First-principles data

Ti5C4O (space group R-3m, No. 166) by r²SCAN → ΔE_f -1.4 eV atom⁻¹
stibnite Sb2S3 (space group Pnma, No. 62), holes by HSE06 + SOC → highest power factor normalised by the relaxation time at 300 K with a Seebeck coefficient of magnitude no less than 100 microvolts per K 8.5 ×10¹⁰ W/(m K² s)
W3MoSe6S2 (space group P3m1) by r²SCAN+rVV10 and r²SCAN (remark: signs depend on the cell's orientation) → piezoelectric charge coefficient d15 0.0 pC/N, piezoelectric charge coefficient d22 0.3 pC/N, piezoelectric charge coefficient d31 0.0 pC/N, piezoelectric charge coefficient d33 0.1 pC/N
ZnMnO2 (space group Pna21) by r²SCAN+U and HSE06 → ω_LO,max 578 cm-1
Ba2Mg(BO3)2 (space group R-3m, No. 166) by r²SCAN → volume per atom 12 Å^3/atom; vs measured: volume = 12.38 Å³/atom (diffraction)
Ba2SrRhO6 (space group C2/m, No. 12) by r²SCAN → F_vib(50 K) 50 meV/atom, F_vib(100 K) 47 meV/atom, F_vib(200 K) 32 meV/atom, F_vib(298 K) 8 meV/atom, F_vib(600 K) -105 meV/atom, F_vib(1000 K) -311 meV/atom
Hf2ZrNiPd3As4 (space group Pm, No. 6) by r²SCAN → volume per atom 18 Å^3/atom
ordered MgSnAs0.5P1.5 (space group C2, No. 5) by r²SCAN and r²SCAN+rVV10 (remark: signs depend on the cell's orientation) → linear electrooptic coefficient r32 (electronic only) -2.63 pm/V, linear electrooptic coefficient r43 (electronic only) -2.73 pm/V, linear electrooptic coefficient r12 (electronic only) 2.73 pm/V, linear electrooptic coefficient r61 (electronic only) 2.82 pm/V, linear electrooptic coefficient r41 (electronic only) -2.44 pm/V, linear electrooptic coefficient r52 (electronic only) -2.23 pm/V
ErMn2O5 (space group Pbam, No. 55), at 600 K by r²SCAN+U → κ_lat (a axis) 3.4 W/mK, κ_lat (b axis) 4.6 W/mK, lattice thermal conductivity along the c axis 5.2 W/mK
ZnMnTi2O6 (space group R3, No. 146) by r²SCAN+U → mass-specific isochoric heat capacity at 298 K 0.612 J/(g K)
LiH2C5O4 (space group P-1, No. 2), electrons as charge carriers by HSE06 + SOC (remark: The electrons are so heavy that they may hop rather than move in bands, which the calculation assumes) → Seebeck coefficient S at T = 300 K and doping concentration 1e+18 cm⁻³ -720 μV/K, Seebeck coefficient S at T = 300 K and doping concentration 1e+19 cm⁻³ -522 μV/K, Seebeck coefficient S at T = 300 K and doping concentration 1e+20 cm⁻³ -324 μV/K, Seebeck coefficient S at T = 300 K and doping concentration 1e+21 cm⁻³ -127 μV/K
InCrSbO6 (space group P42nm) by r²SCAN+U → square root of the per-axis mean-square displacement (MSD) of In at 0 K 0.032 Å, square root of the per-axis mean-square displacement (MSD) of Cr at 0 K 0.035 Å, square root of the per-axis mean-square displacement (MSD) of Sb at 0 K 0.029 Å, square root of the per-axis mean-square displacement (MSD) of O at 0 K 0.054 Å